DFT results

Calculations on rhombohedral AlCuAsCl in #160 (-2.4% biaxial strain in the (0001) plane) with r2SCAN meta-GGA yield a calculated direct gap E_g,dir of 1.399 eV.
With HSEsol, we obtain for rhombohedral SnCo2CdO6 in #146 a calculated direct gap E_g,dir of 3.352 eV.
With DFT (PBEsol), we obtain for Zn7SSe6 in Imm2 a calculated direct gap E_g,dir of 1.279 eV.
Calculations on Na2SiO3 in Cmc21 with HSE03 yield a calculated direct gap E_g,dir of 5.540 eV.
Calculations on GeBi2SeTe3 in Imm2 with PBE0 yield a calculated direct gap E_g,dir of 0.579 eV.
Calculations on rhombohedral ZnMgSi2O6 in #146 with HSE06@PBE yield a calculated direct gap E_g,dir of 6.762 eV.
Calculations on Li2CaGeO4 in I-42m (-1% biaxial strain in the (001) plane) with GW (G0W0@PBE) yield a calculated direct gap E_g,dir of 6.771 eV.
With HSE06 hybrid DFT, we obtain for AlPO4 in I-42m a calculated direct gap E_g,dir of 7.697 eV.
Calculations on Sn2OF2 in C2/m (-2.25% uniaxial strain along [001], other dimensions held) with HSE06@PBE yield a calculated direct gap E_g,dir of 3.271 eV.
Calculations on rhombohedral GaY3N4 in #166 with B3LYP yield a calculated direct gap E_g,dir of 2.853 eV.
With HSE06@PBE, we obtain for Mo2SeTe3 in P3m1 a calculated direct gap E_g,dir of 1.443 eV.
Calculations on tetragonal PbTiO3 in P4mm with GW (G0W0@PBEsol) yield a calculated direct gap E_g,dir of 4.447 eV.
With HSE06@PBE, we obtain for hexagonal Sr5As3H in #193 a calculated direct gap E_g,dir of 1.385 eV.
Calculations on LaAlO3 in I4/mcm (+2% uniaxial strain along [001]) with PBE0@PBE yield a calculated direct gap E_g,dir of 5.853 eV. When unstrained LaAlO3 (R-3c) is measured, the band gap is 5.6 eV (single crystal, optical measurement).
With GW (G0W0@PBE), we obtain for zinc-blende GaP in F-43m (+1% uniaxial strain along [110]) a calculated direct gap E_g,dir of 2.663 eV. Measurements on unstrained GaP (F-43m) find a smallest direct gap of 2.77 eV (298 K, spectroscopic ellipsometry).
Calculations on InAl3As4 in Amm2 with GW (G0W0@PBE) yield a calculated direct gap E_g,dir of 1.844 eV.
Calculations on cubic magnesium monoxide (MgO) in #225 with GW (G0W0@PBE) yield a calculated direct gap E_g,dir of 7.158 eV. When it is measured, the band gap is 7.8 eV (direct).
Calculations on Bi2O2Se in I4/mmm (-0.8% biaxial strain in the (110) plane) with SCAN yield a calculated direct gap E_g,dir of 1.736 eV.
Calculations on hexagonal Y3SiF5 in #189 with HSE06@PBE yield a calculated direct gap E_g,dir of 1.229 eV.
Calculations on trigonal Mo2SSe2Te in #156 (+4.5% shear strain between [11-20] and [0001]) with GW (G0W0@PBE) (remark: doubtful) yield a calculated direct gap E_g,dir of 1.359 eV.
With PBE0@PBE, we obtain for monoclinic Zn2CdMgO4 in #6 (+1.5% shear strain between [100] and [010]) a calculated direct gap E_g,dir of 3.053 eV.
With TPSS, we obtain for Tl2ZnCl4 in P21 (on the lattice of Tl2ZnBr4) a calculated direct gap E_g,dir of 4.214 eV.
Calculations on monoclinic AlGaIn2As4 in #8 with HSE06 hybrid DFT yield a calculated direct gap E_g,dir of 0.764 eV.
With LAK, we obtain for ZrSnSe4 in P-3m1 (+1% biaxial strain in the (0001) plane) a calculated direct gap E_g,dir of 1.537 eV.
Calculations on monoclinic WGeSiO6 in #3 (-1.6% biaxial strain in the (010) plane) with DFT (PBE) yield a calculated direct gap E_g,dir of 2.824 eV.
With DFT (PBEsol), we obtain for orthorhombic Al2SrSe4 in #66 (on the lattice of SrGa2Se4) a calculated direct gap E_g,dir of 3.003 eV.
With HSE06@PBE, we obtain for monoclinic ZrHf2GeO8 in #10 (-1.5% biaxial strain in the (001) plane, other dimensions held) a calculated direct gap E_g,dir of 4.607 eV.
Calculations on fluorite cadmium difluoride in #225 with HSE06+SOC yield a calculated direct gap E_g,dir of 5.568 eV. When it is measured, the smallest direct gap is 8.7 eV.
With DFT (PBE), we obtain for BiScAl2O6 in R3 a calculated direct gap E_g,dir of 3.091 eV.
With GLLB-SC, we obtain for trigonal ordered Mg0.125Zn0.875O in #156 a calculated direct gap E_g,dir of 2.578 eV.
Calculations on cubic SrTiO3 in Pm-3m with GW (G0W0@PBE) yield a calculated direct gap E_g,dir of 3.627 eV. In experiments on it, the smallest direct gap is 3.77 eV (cubic perovskite, single crystal, 300 K, spectroscopic ellipsometry).
Calculations on orthorhombic copper silver sulfide (AgCuS) in #63 (+1.5% biaxial strain in the (001) plane) with DFT (PBE) yield a calculated direct gap E_g,dir of 0.343 eV. Measurements on unstrained AgCuS (room-temperature orthorhombic (beta), Cmc21) find a band gap of 0.9 eV (optical diffuse reflectance).